First-principles data

## cubic TiPtAl₂ (#225)
DFT (PBE) results
lowest optical phonon frequency at Γ (imaginary shown as negative): 135.7 cm-1

## Li3Mn2F7 (C2/c)
PBE+U results
mean atomic volume: 11.7 A^3/atom

## Ga4PSb3 (Amm2)
PET-OMAD-S (machine-learned potential) results
mean atomic volume: 26.2 A^3/atom

## CoAl (R-3m), spins alternating (11-20) planes
DFT (PBE) results
mean atomic volume: 12.2 A^3/atom

## tetragonal Ge₅As₃ (#123), P4/mmm-type order, 42% pairs of dissimilar atoms
DFT (PBE) results
heat of formation: 0.18 eV atom⁻¹

## CsCl-type CoSi (Pm-3m)
r2SCAN meta-GGA results
density of states within about 0.2 eV of the Fermi energy: 0.323 states/eV per atom
spin polarization ratio near the Fermi energy: -42.22 %
maximum local spin moment: 0.978 Bohr magnetons

## orthorhombic Pb₂SnS₂Se (#44), -1% [100] uniaxial strain
DFT (PBEsol) results
mean atomic volume: 25.7 A^3/atom

## Ba3CdSn4O12 (Pmm2)
DFT (PBEsol) results
heat of formation: -2.06 eV atom⁻¹

## monoclinic ordered Hf₀.₇₅Zr₀.₂₅S₁.₂₅Se₀.₇₅ (#6), +4.5% [100] uniaxial strain
PET-OMAD-S+D3(BJ) (machine-learned potential) results
E_strained − E_unstrained: 14.92 meV/atom
stress along the uniaxial loading direction (positive for tension): 5.049 GPa

## tetragonal thallium gallium ditelluride (#123)
MACE-MPA-0 (machine-learned potential) results
bulk modulus: 31 GPa

## ZnAl2O4 spinel (Fd-3m), +2.25% uniaxial strain along [111]
DFT (PBEsol) results
E_strained − E_unstrained: 4.883 meV/atom
stress along the uniaxial loading direction (positive for tension): 7.553 GPa

## rocksalt lead monoselenide (#225), biaxial ε∥ = -1%, (001) plane
PET-MAD-S 1.6 (machine-learned potential) results
lowest optical phonon frequency at Γ (imaginary shown as negative): 47.77 cm-1

## rhombohedral FeNi (#166)
r2SCAN meta-GGA results
density of states within about 0.2 eV of the Fermi energy: 0.844 states/eV per atom
⟨vF⟩: 3.800 10⁵ m/s
spin polarization ratio near the Fermi energy: -68.47 %
maximum local spin moment: 2.777 Bohr magnetons
experimental value: Fe0.5Ni0.5 (alloy, Fm-3m): ordered moment 2.54 μB (single crystal, for Fe, 300 K, disordered, neutron scattering)

## trigonal PbGeCTe (#156)
RPBE results
density of states within about 0.2 eV of the Fermi energy: 0.233 states/eV per atom
⟨vF⟩: 12.71 10⁵ m/s

## wurtzite MgO (P63mc)
DFT-LDA results
CBM effective mass: 0.34 mₑ

## rhombohedral KBiO₂ (#166)
DFT (PBE) results
directionally averaged hole effective mass (harmonic mean): 2.199 mₑ

## orthorhombic YGaAlN₃ (#44)
DFT (PBEsol) results
computed lowest direct bandgap: 1.520 eV

## Mn2GaAl2Si (P4mm)
PET-OMat-S (machine-learned potential) results
remark: without LO-TO splitting
highest Γ-point phonon frequency: 352 cm-1

## rhombohedral AuGaC₂O₆ (#148)
DFT (PBE) results
remark: doubtful
directionally averaged hole effective mass (harmonic mean): 2.832 mₑ

## trigonal CdZn₂S₂Se (#156)
DFT (PBEsol) results
unit-cell parameter a: 3.932 angstrom
lattice parameter c: 9.850 angstrom
mass density: 4.863 g cm⁻³
avg. NN distance rNN: 2.388 angstrom
d_min(S–first shell): 2.323 angstrom
largest S–ligand distance in the first coordination shell: 2.503 angstrom

## thortveitite (Sc2Si2O7) (C2/m)
PET-OMat-S+D3(BJ) (machine-learned potential) results
lowest optical phonon frequency at Γ (imaginary shown as negative): 134.8 cm-1

## rhombohedral barium metatitanate (#160), +1.6% [0001] uniaxial strain
DFT (PBEsol) results
mean atomic volume: 13.0 A^3/atom
experimental value: unstrained BaTiO3 (R3m): volume 12.85 Å³/atom (diffraction)

## CoNiGeSi (Pmn21), +2.4% uniaxial strain along [010]
DFT-LDA results
density of states within about 0.2 eV of the Fermi energy: 0.370 states/eV per atom
E_strained − E_unstrained: 2.298 meV/atom
stress along the uniaxial loading direction (positive for tension): 2.648 GPa

## ZnGeCl6, sheet
PBE+SOC results
electron affinity χ: 4.76 eV